NaHNb2O6 [R3] by SevenNet-l3i5 (machine-learned potential) → lowest optical phonon at the zone centre (negative if imaginary) -1600 cm⁻¹
Ge1 La1 O8 Si1 Ta1 [I-4m2] by HSE06@PBE → calculated smallest direct gap 5.134 eV
Co1 Fe1 Pt1 [Imm2] by PBE+rVV10L (remark: doubtful: it includes the strain energy of another functional's geometry) → formation energy -0.08 eV/atom
O6 Pb1 Sr1 Ti2 [P4/mmm], +1.5% isotropic strain within the (001) plane by mBJ → electron effective mass 0.85 m_e
Ta2VC2 [R-3m] by DFT (PBEsol) → volume 11.7 Å³/atom
Ge3 N8 Si2 Sn1 [Pm], +1% biaxial strain parallel to (010), zero out-of-plane strain by MACE-MPA-0+D3(BJ) (machine-learned potential) → energy relative to the unstrained cell 3.075 meV/atom, mean in-plane stress, positive in tension 3.860 GPa
Co1 Fe1 Mn2 [Pmmm] by MEAM (force field) (remark: doubtful: it relaxed to a cell whose proportions differ from the given one's by over 8%; without LO-TO splitting) → highest zone-center phonon 286 cm-1
rock-salt RbBr [Fm-3m] by MS2 → volume 41.8 Å³/atom [experiment: volume = 40.65 Å³/atom (diffraction)]
LaY [P-6m2], +3.6% biaxial strain in the (0001) plane by DFT-LDA → volume 32.9 Å³/atom
Ta2Si2CGe3 [Cmm2], on the lattice of Pb2Si2CGe3 by r²SCAN+rVV10 → density of states within about 0.4 eV of the Fermi level 0.456 states/eV per atom
Na2 O1 [Fm-3m], strained +1.5% in shear between [001] and [110] by r²SCAN+D3(BJ) → calculated band gap 2.77 eV
S2 Se2 Sn1 Zr1 [P-3m1], same cell size and shape as ZrTiS2Se2 by DFT (PBEsol) → calculated band gap 0.00 eV
Co2 Ni1 Si6 [P-3m1], -3.6% isotropic strain within the (0001) plane by r2SCAN meta-GGA → density of states within about 0.2 eV of the Fermi level 0.226 states/eV per atom, energy relative to the unstrained cell 37.94 meV/atom, mean in-plane stress, positive in tension -12.31 GPa
Ca1 O6 Ru2 Sn1 [R32] by MACE-MPA-0 (machine-learned potential) → formation energy -1.48 eV/atom
wurtzite BN, +0.75% isotropic strain within the (0001) plane by HSE06@PBE → calculated smallest direct gap 9.786 eV [experiment: BN (hexagonal (layered), P63/mmc): smallest direct gap = 6.42 eV (film, 300 K, photocurrent excitation spectroscopy)]
YScInN3 [I4mm], -3% biaxial strain in the (100) plane by SCAN → energy relative to the unstrained cell 33.30 meV/atom, mean in-plane stress, positive in tension -13.41 GPa
Al1 B7 N8 [Pmm2] by PBE+D3(BJ) → formation energy -1.10 eV/atom
B2NP [P3m1] by DFT (PBEsol) → shear modulus (Hill average) 191.0 GPa, Young's modulus (Hill average) 445.7 GPa, elastic constant C11 461.9 GPa, elastic constant C12 92.58 GPa, elastic constant C13 62.85 GPa, elastic constant C33 664.3 GPa
Hf1 N3 Ta1 Ti1 [P-3m1], P-3m1 ordering, 0% unlike pairs by DFT-LDA → formation energy -1.83 eV/atom
As1 In3 P2 [P3m1] by DFT (PBEsol) → volume 26.3 Å³/atom
Al1 Cu2 In1 O4 [P-3m1], uniaxial [1-100] strain of +1.2% by DFT (PBE) → volume 12.3 Å³/atom
Ba2AlTaO6 [P4/mmm], +2% biaxial strain in the (100) plane, other dimensions held by DFT (PBEsol) → mean distance to the nearest neighbour 2.146 Å, shortest distance from Ta to its first shell of neighbours 1.986 Å, longest distance from Ta to its first shell of neighbours 2.039 Å
Co1 Ni1 Ru1 Si6 [Imm2], -0.5% isotropic strain within the (001) plane by DFT (PBE) → volume 13.7 Å³/atom
Ni2 O8 Sn3 [C2] by PBE+U → calculated gap between filled and empty bands at the mesh's k-points, which can be wider than the band gap (0 if under 0.1 eV) 0.61 eV
Al2 As3 In2 N1 [Pm], uniaxial [100] strain of +2.4% by SCAN → calculated band gap 0.00 eV
ordered Mg0.5Zn0.5O [Cm], +1% isotropic strain within the (100) plane by r2SCAN meta-GGA → longest distance from Zn to its first shell of neighbours 1.998 Å, strain normal to the (100) plane -1.173 %
Nb1 O8 Sc1 Ta1 Y1 [P2] by r2SCAN meta-GGA → calculated band gap 4.16 eV
L12-ordered Fe3Pt by DFT (PBE) → magnetic moment 2.06 μB/atom [experiment: saturation moment per atom = 2.24 μB (Cu3Au type, 0 K, ordered state)]
anatase TiO2 [I41/amd] by DFT-LDA → calculated smallest direct gap 2.438 eV [experiment: smallest direct gap = 3.5 eV (anatase)]
Ir2 Ni1 Pt1 Si4 [Pm] by DFT (PBEsol) → lattice constant a 5.318 Å, lattice constant b 3.491 Å, lattice constant c 5.984 Å, density 11.22 g/cm³, mean distance to the nearest neighbour 2.379 Å, β of the conventional cell 90.34 °
Mo1 S1 Se1 [P-6m2], strained +2.25% in shear between [11-20] and [1-100] by GFN1-xTB (tight binding) → energy relative to the unstrained cell 1.527 meV/atom, shear stress 1.144 GPa
AgNiAsCl [R3m] by PET-OMat-S (machine-learned potential) → lowest optical phonon at the zone centre (negative if imaginary) 25.34 cm⁻¹